{"compound": "PbBiO₂I", "space_group": "I4mm, No. 107", "method": "DFT (r2SCAN)", "volume [Å³ per atom]": 22.7}
{"compound": "Mg2As2O7", "space_group": "C2", "observed": "Mg2As2O7 (C2/m): volume 11.77 Å³/atom (diffraction)", "method": "DFT (r2SCAN)", "volume [Å³ per atom]": 11.8}
{"compound": "Ca₄RhIn", "space_group": "C2/c, No. 15", "method": "DFT (r2SCAN)", "volume [Å³ per atom]": 29.7}
{"compound": "ZnAlSbTe", "space_group": "Pmn21", "method": "DFT (r2SCAN)", "volume [Å³ per atom]": 29.0}
{"compound": "Ca3AlN3", "space_group": "P63/m", "method": "DFT (r2SCAN)", "volume [Å³ per atom]": 16.0}
{"compound": "Ba2PbTeO6", "space_group": "C2/m", "method": "hybrid DFT (HSE06)", "volume [Å³ per atom]": 16.2}
{"compound": "SnNb₂O₆", "space_group": "C2/c, No. 15", "observed": "volume 12.87 Å³/atom (diffraction)", "method": "r²SCANh", "volume [Å³ per atom]": 12.9}
{"compound": "L21 Co₂ZnGe", "method": "DFT (r2SCAN)", "volume [Å³ per atom]": 11.5}
{"compound": "YAlSe₃", "space_group": "Pm, No. 6", "method": "r²SCAN+rVV10", "volume [Å³ per atom]": 27.7}
{"compound": "Sc₂ZrO₅", "space_group": "Pnma, No. 62", "method": "hybrid DFT (HSE06)", "volume [Å³ per atom]": 12.2}
{"compound": "Sr₃Fe₂O₅", "space_group": "Immm, No. 71", "method": "DFT (r2SCAN)", "volume [Å³ per atom]": 14.4}
{"compound": "AlSiCN", "space_group": "P3m1, No. 156", "method": "r²SCAN+rVV10", "volume [Å³ per atom]": 10.3}
{"compound": "Ta₃SiN", "space_group": "Cmcm, No. 63", "method": "DFT (r2SCAN)", "volume [Å³ per atom]": 13.9}
{"compound": "Cu₂HgSnSe₃S", "space_group": "Cm, No. 8", "method": "r²SCAN+rVV10", "volume [Å³ per atom]": 23.4}
{"compound": "Y2Si", "space_group": "Cmcm", "method": "DFT (r2SCAN)", "volume [Å³ per atom]": 26.1}
{"compound": "Hf3GeO8", "space_group": "P-43m", "method": "DFT (r2SCAN)", "volume [Å³ per atom]": 10.7}